With HSE06 with spin-orbit coupling where it matters, over all directions, we obtain for In6WO12 (space group R-3) (carriers: electrons) an electron effective mass of 0.29 m0.

Calculations on Cd$_3$ZnSe$_4$ (space group P$\bar{4}$3m) with r2SCAN+rVV10, without spin-orbit coupling, over all directions yield an electron effective mass of 0.11 m0.

Calculations on Cu$_{24}$SbP$_7$Se$_{16}$S$_{16}$ (space group Cm) (carriers: electrons) with HSE06 without spin-orbit coupling, over all directions yield an electron effective mass of 1.34 m0.

Calculations on scheelite-type AgTcO$_4$ with HSE06 with spin-orbit coupling where it matters, over all directions yield an electron effective mass of 1.40 m0.

With HSE06 with spin-orbit coupling where it matters, over all directions, we obtain for In$_2$Ga$_4$O$_9$ (space group P$\bar{3}$c1) an electron effective mass of 0.24 m0.

With r2SCAN+rVV10, we obtain for holmium orthoferrite (HoFeO$_3$) an electron effective mass of 3.22 m0.

With r²SCAN, we obtain for GaGeO3 (space group P-31m) an electron effective mass of 0.30 m0.

When GaN (P63mc) is measured, the electron mass is 0.2 m_e (wurtzite). Calculations on wurtzite GaN with HSE06 with spin-orbit coupling where it matters, over all directions yield an electron effective mass of 0.21 m0.

Calculations on NbAsO$_4$ (space group Pnna) with HSE06 with spin-orbit coupling where it matters, over all directions yield an electron effective mass of 1.27 m0.

With r2SCAN+rVV10, we obtain for Ca$_2$GeO$_4$ (space group Fd$\bar{3}$m) an electron effective mass of 0.44 m0.

With r²SCAN, we obtain for Zn$_3$TeS$_2$ (space group Cc) an electron effective mass of 0.17 m0.

With HSE06 with spin-orbit coupling where it matters, over all directions, we obtain for Hg2Nb2O7 (space group Fd-3m) an electron effective mass of 0.30 m0.

Calculations on CuAuAl$_2$O$_4$ (space group P$\bar{6}$m2) with r2SCAN, without spin-orbit coupling, over all directions yield an electron effective mass of 0.78 m0.

Calculations on Ga$_2$GeTe (space group I$\bar{4}$2d) (carriers: electrons) with HSE06 with spin-orbit coupling where it matters yield an electron effective mass of 0.06 m0.

Calculations on CdAl$_4$Sb$_4$S (space group R3m) with r2SCAN, without spin-orbit coupling, over all directions yield an electron effective mass of 0.20 m0.

With r2SCAN+rVV10, we obtain for Ca$_2$HfO$_4$ (space group Pbam) an electron effective mass of 0.71 m0.

Calculations on K3ScV2O8 (space group P-3m1) with r2SCAN+rVV10 yield an electron effective mass of 1.61 m0.

Calculations on Ca$_4$ZnO$_5$ (space group C2/m) with r2SCAN, without spin-orbit coupling, over all directions yield an electron effective mass of 0.46 m0.

Calculations on RbCuThTe3 (space group Cmcm) with r2SCAN+rVV10 yield an electron effective mass of 0.80 m0.

With HSE06 with spin-orbit coupling where it matters, over all directions, we obtain for Pb6SnO8 (space group F-43m) an electron effective mass of 0.85 m0.

Calculations on Ba$_4$MgSi$_2$N$_6$ (space group Fddd) with HSE06 with spin-orbit coupling where it matters, over all directions yield an electron effective mass of 0.84 m0.

With HSE06 with spin-orbit coupling where it matters, over all directions, we obtain for perovskite SrTaO$_2$N an electron effective mass of 0.43 m0.

Calculations on CaZrSi$_2$O$_7$ (space group C2) with r2SCAN+rVV10 yield an electron effective mass of 3.21 m0.

With r2SCAN+rVV10, we obtain for MgCdO2 (space group R-3m) an electron effective mass of 0.26 m0.

With r2SCAN, without spin-orbit coupling, over all directions, we obtain for TlSmS$_2$ (space group R$\bar{3}$m) an electron effective mass of 0.90 m0.

With r2SCAN+rVV10, we obtain for BiMg$_2$O$_2$(AsO$_4$) (space group Cmcm) an electron effective mass of 0.87 m0.

With r2SCAN, without spin-orbit coupling, over all directions, we obtain for Li$_2$GeO$_3$ (space group Cmc2$_1$) an electron effective mass of 0.54 m0.

Calculations on ilmenite-type MgSnO3 (space group R-3) with r2SCAN+rVV10 yield an electron effective mass of 0.33 m0.

With r2SCAN+rVV10, we obtain for BaGeSi$_3$O$_9$ (space group P$\bar{6}$c2) an electron effective mass of 0.54 m0.

With r²SCAN, we obtain for Ho$_2$O$_2$Se (space group P$\bar{3}$m1) an electron effective mass of 0.64 m0.

Calculations on InNbO4 (space group P2/c) with r2SCAN+rVV10 yield an electron effective mass of 1.69 m0.

Calculations on CaBi2Ta2O9 (space group Cmc21) with r2SCAN+rVV10 yield an electron effective mass of 0.87 m0.